* trigonal Cd2SeTe (P3m1, No. 156), (11-20) biaxial strain, ε = -1.5%: LDA lattice parameter a 4.368 Å, c 7.098 Å, calculated density 6.013 g/cm³, average nearest-neighbor distance 2.640 Å, distance from tellurium to the closest atom in its first coordination shell 2.733 Å, maximum distance from Te to its first-shell neighbors 2.768 Å
* monoclinic TiSiC2 (Cm, No. 8), (001) biaxial strain, ε = +2.4%: PBE lattice parameter a 37.75 Å, unit cell dimension b 3.286 Å, c 5.510 Å, calculated density 3.404 g/cm³, average nearest-neighbor distance 1.948 Å, distance from carbon to the closest atom in its first coordination shell 1.888 Å
* orthorhombic InAlAsP (Pmm2, No. 25), uniaxial strain ∥ [100]: +2%: PBE lattice parameter a 4.190 Å, unit cell dimension b 4.136 Å, c 5.787 Å, calculated density 4.102 g/cm³, average nearest-neighbor distance 2.486 Å, distance from arsenic to the closest atom in its first coordination shell 2.485 Å
* hexagonal Sc2CdSnO6 (P-6m2, No. 187): PBEsol lattice parameter a 3.528 Å, c 12.20 Å, calculated density 5.264 g/cm³, average nearest-neighbor distance 2.047 Å
* monoclinic Ru3Ir2Co (C2/m, No. 12), (100) biaxial strain, ε = -0.5%: PBEsol lattice parameter a 8.808 Å, unit cell dimension b 2.646 Å, c 7.393 Å, calculated density 15.90 g/cm³, average nearest-neighbor distance 2.589 Å, distance from cobalt to the closest atom in its first coordination shell 2.577 Å
* InGaN2 (Cm), -0.75% biaxial strain in the (010) plane: PBEsol lattice parameter a 12.28 Å, unit cell dimension b 3.367 Å, c 7.948 Å, calculated density 6.678 g/cm³, average nearest-neighbor distance 1.990 Å, distance from nitrogen to the closest atom in its first coordination shell 1.928 Å
* Cs2PbO3 (Cmcm): PBEsol lattice parameter a 11.27 Å, unit cell dimension b 7.755 Å, c 6.058 Å, calculated density 6.539 g/cm³, average nearest-neighbor distance 2.380 Å
* PtTe, 2D sheet: r2SCAN lattice parameter a 3.952 Å, average nearest-neighbor distance 2.602 Å, thickness d from the bottommost to the topmost atom 4.006 Å
* AlSb (F-43m): PBE lattice parameter a 6.232 Å, calculated density 4.082 g/cm³, average nearest-neighbor distance 2.698 Å, distance from antimony to the closest atom in its first coordination shell 2.698 Å, maximum distance from Sb to its first-shell neighbors 2.698 Å; vs experiment: a = 6.14 Å (cubic), density 4.18 g/cm³ (solid at its melting point)
* orthorhombic RbMn4VO7 (Cmc21, No. 36): PBE+U lattice parameter a 6.317 Å, unit cell dimension b 10.84 Å, c 10.13 Å
* trigonal Sn3S5Se (P3m1, No. 156): PBE+D3(BJ) lattice parameter a 3.696 Å, c 17.51 Å, calculated density 4.773 g/cm³, average nearest-neighbor distance 2.602 Å, distance from sulfur to the closest atom in its first coordination shell 2.589 Å, maximum distance from S to its first-shell neighbors 2.595 Å
* monoclinic ZrTa2Nb3N6 (C2/m, No. 12), P = 8 GPa: PBE lattice parameter a 13.58 Å, unit cell dimension b 3.113 Å, c 6.246 Å, calculated density 10.52 g/cm³, average nearest-neighbor distance 2.184 Å, distance from tantalum to the closest atom in its first coordination shell 2.171 Å
* 2-MnP4: PBEsol lattice parameter a 5.060 Å, unit cell dimension b 5.770 Å, c 5.804 Å, calculated density 4.193 g/cm³, average nearest-neighbor distance 2.198 Å; vs experiment: a = 5.861, b = 5.104, c = 5.836 Å (diffraction, on the paper's own axes), density 4.065 g/cm³ (triclinic 2-layer (2L), 298 K, X-ray density)
* CsInHf2O6 (P4/mmm): PBE lattice parameter a 4.176 Å, c 8.183 Å, calculated density 8.151 g/cm³, average nearest-neighbor distance 2.213 Å, distance from oxygen to the closest atom in its first coordination shell 1.981 Å, maximum distance from O to its first-shell neighbors 2.111 Å
* GeSb2Se2Te2 (R-3m): r2SCAN lattice parameter a 4.153 Å, c 38.35 Å, calculated density 6.341 g/cm³, average nearest-neighbor distance 2.907 Å, distance from germanium to the closest atom in its first coordination shell 2.813 Å, maximum distance from Ge to its first-shell neighbors 2.813 Å
* LaBMnO5 (P31): PBE+U lattice parameter a 7.056 Å, c 6.949 Å
* rhombohedral KNbS3 (R3m, No. 160), uniaxial strain ∥ [0001]: -0.75%: PBE lattice parameter a 6.935 Å, c 8.640 Å, calculated density 3.159 g/cm³, average nearest-neighbor distance 2.509 Å, distance from sulfur to the closest atom in its first coordination shell 2.279 Å, maximum distance from S to its first-shell neighbors 2.279 Å
* trigonal WMoSeTe3 (P3m1, No. 156): rev-vdW-DF2 lattice parameter a 3.487 Å, c 13.83 Å, calculated density 8.453 g/cm³, average nearest-neighbor distance 2.680 Å, distance from molybdenum to the closest atom in its first coordination shell 2.569 Å, maximum distance from Mo to its first-shell neighbors 2.738 Å
* monoclinic Mo4SSe7 (Cm, No. 8), (100) biaxial strain, ε = +2.4%: PBE+D3(BJ) lattice parameter a 25.74 Å, unit cell dimension b 3.340 Å, c 5.782 Å, calculated density 6.640 g/cm³, average nearest-neighbor distance 2.511 Å, distance from molybdenum to the closest atom in its first coordination shell 2.419 Å
* PtNiGe2 (Pmc21), -1% uniaxial strain along [001]: PBEsol lattice parameter a 3.578 Å, unit cell dimension b 5.990 Å, c 5.453 Å, calculated density 11.34 g/cm³, average nearest-neighbor distance 2.392 Å, distance from germanium to the closest atom in its first coordination shell 2.373 Å
* Ni3Al4 (C2/m): PBEsol lattice parameter a 11.24 Å, unit cell dimension b 3.843 Å, c 4.770 Å, calculated density 4.809 g/cm³, average nearest-neighbor distance 2.394 Å, lattice parameter β (conventional cell) 107.9 deg
* TiWN2 (R-3m), at 1.5 GPa: PBE lattice parameter a 3.003 Å, c 15.17 Å, calculated density 10.93 g/cm³, average nearest-neighbor distance 2.129 Å, distance from nitrogen to the closest atom in its first coordination shell 2.112 Å, maximum distance from N to its first-shell neighbors 2.180 Å
* orthorhombic Mn4GaAlB4 (Cmmm, No. 65): PBEsol lattice parameter a 2.881 Å, unit cell dimension b 11.09 Å, c 5.618 Å, calculated density 6.656 g/cm³, average nearest-neighbor distance 1.998 Å, distance from manganese to the closest atom in its first coordination shell 2.115 Å
* full-Heusler Co2FeAl: PBEsol lattice parameter a 5.624 Å, calculated density 7.495 g/cm³, average nearest-neighbor distance 2.435 Å; vs experiment: a = 5.73 Å (298 K)
* orthorhombic Ga4PAs2Sb (Amm2, No. 38): PBEsol lattice parameter a 4.047 Å, unit cell dimension b 8.110 Å, c 11.45 Å, calculated density 5.139 g/cm³, average nearest-neighbor distance 2.430 Å
* rhombohedral Ge2Bi2Te5 (R3m, No. 160), (0001) biaxial strain, ε = -0.5%: rev-vdW-DF2 lattice parameter a 4.266 Å, c 54.16 Å, calculated density 7.010 g/cm³, average nearest-neighbor distance 2.983 Å, distance from tellurium to the closest atom in its first coordination shell 2.840 Å, maximum distance from Te to its first-shell neighbors 3.287 Å; vs experiment: unstrained Ge2Bi2Te5 (trigonal, P-3m1): density 7.28 g/cm³ (87 K, from X-ray cell)
* trigonal Cs2CuAlCl6 (P-3m1, No. 164): PBEsol lattice parameter a 7.106 Å, c 5.973 Å, calculated density 3.617 g/cm³, average nearest-neighbor distance 2.600 Å
* AlN (Fm-3m): PBEsol lattice parameter a 4.045 Å, calculated density 4.114 g/cm³, average nearest-neighbor distance 2.022 Å, closest interatomic contact involving aluminum 2.022 Å; vs experiment: a = 4.04 Å (rocksalt); AlN (P63mc): density 3.255 g/cm³
* monoclinic GeSi2O6 (C2, No. 5), uniaxial strain ∥ [001]: +2.4%: PBEsol lattice parameter a 8.601 Å, unit cell dimension b 4.912 Å, c 5.637 Å, calculated density 3.135 g/cm³, average nearest-neighbor distance 1.640 Å, distance from silicon to the closest atom in its first coordination shell 1.623 Å
* theta-Al2O3, uniaxial strain ∥ [010]: +1.6%: LDA lattice parameter a 11.63 Å, unit cell dimension b 2.946 Å, c 5.601 Å, calculated density 3.642 g/cm³, average nearest-neighbor distance 1.781 Å, distance from oxygen to the closest atom in its first coordination shell 1.753 Å; vs experiment: Al2O3 (C2/m): a = 11.86, c = 5.63 Å (powder, X-ray diffraction, on the paper's own axes); unstrained Al2O3 (θ, monoclinic, C2/m): density 3.56 g/cm³
* tetragonal SrFeCO2 (P4/mmm, No. 123), uniaxial strain ∥ [001]: -1.5%: PBEsol lattice parameter a 3.999 Å, c 3.562 Å, calculated density 5.465 g/cm³, average nearest-neighbor distance 2.048 Å, distance from oxygen to the closest atom in its first coordination shell 2.000 Å, maximum distance from O to its first-shell neighbors 2.000 Å
* hexagonal Rh6PbGe (P-6m2, No. 187), (0001) biaxial strain, ε = +2.4%: PBE lattice parameter a 5.763 Å, c 4.367 Å, calculated density 11.86 g/cm³, average nearest-neighbor distance 2.733 Å, distance from rhodium to the closest atom in its first coordination shell 2.717 Å, maximum distance from Rh to its first-shell neighbors 3.046 Å